Compound & Symmetry & Case & experiment & Method & Remark & Computed direct band gap [eV] \\
\hline
Ba3Bi4O9 & R32 & - & - & evGW@r²SCAN & - & 2.618 \\
CsAu & Fm3̄m & - & - & ωB97X & - & 6.121 \\
RbBr₃ & P1̄ & on the lattice of KBr3 & - & optB86b-vdW & - & 1.935 \\
TiRuAl₂ & F4̄3m & at 8 GPa & - & HSE06 & - & 0.994 \\
Mg3V2O8 & Cmce & +1.2% uniaxial strain along [001] & unstrained Mg3V2O8 (Cmce): optical gap 3.85 eV (fundamental absorption boundary, optical absorption) & HSE06 & - & 4.970 \\
AgCd2AlS4 & I-42m & - & - & r2SCAN & - & 1.855 \\
Cd3STe2 & Cmc21 & on the lattice of Hg3STe2 & - & PBEsol+D3(BJ) & - & 0.645 \\
ZrSe₂I₂ & C2/m & +2% biaxial strain in the (001) plane & - & r²SCAN+D3(BJ) & - & 1.433 \\
AlN & F4̄3m & +4.5% uniaxial strain along [001] & AlN (F-43m): smallest direct gap 5.93 eV (film, spectroscopic ellipsometry) & GW (G0W0 from HSE06) & - & 6.204 \\
AgGaSe₂ & R3̄m & on the lattice of AgAlSe2 & unstrained AgGaSe2 (I-42d): band gap 1.83 eV (direct) & HSE06 & - & 1.207 \\
Rb₂YBiTe₄ & P2/m & - & - & evGW0@PBEsol & - & 2.425 \\
Y₄Se₃SCl₄ & Fmm2 & +2.25% shear strain between [100] and [001] & - & DSH & - & 4.271 \\
InGa₂BAs₃P & Cm & - & - & PBEsol & doubtful: the gap is so narrow that the bands may be crossed or inverted & 0.051 \\
rock-salt SrO & Fm-3m & +0.8% biaxial strain in the (001) plane & unstrained SrO (NaCl type, Fm-3m): smallest direct gap 5.79 eV (single crystal, 2 K, direct gap at X point) & HSE06 & - & 4.873 \\
pyrite-type SiN₂ & - & +2.4% biaxial strain in the (001) plane, other dimensions held & - & r2SCAN & - & 6.088 \\
ordered Sc₀.₅In₀.₅N & R3̄m & at 15 GPa & - & DSH & - & 4.271 \\
IrTeBr & P3m1 & on the lattice of IrTeCl & - & r²SCAN0 & - & 3.159 \\
AgAlSe₂ & P4̄m2 & - & AgAlSe2 (chalcopyrite, I-42d): band gap 2.55 eV & SCAN & - & 1.226 \\
Ga₃AlBAs₅ & R3m & - & - & PBEsol & doubtful: the gap is so narrow that the bands may be crossed or inverted & 0.039 \\
CaMg2Bi2 & P-3m1 & - & - & rSCAN & - & 1.069 \\
AuAsS2 & Pm & on the lattice of AuPS2 & - & PBE0 & - & 2.020 \\
WO₃ & Pbcn & +1% uniaxial strain along [100] & unstrained WO3 (P21/c): smallest direct gap 3.5 eV (direct optical gap, photoelectrochemical) & rSCAN & - & 1.843 \\
ZnSeF & C2 & - & - & r2SCAN & - & 1.986 \\
CsRbAgSb & Ama2 & +3% biaxial strain in the (001) plane & - & MN12-SX & - & 1.197 \\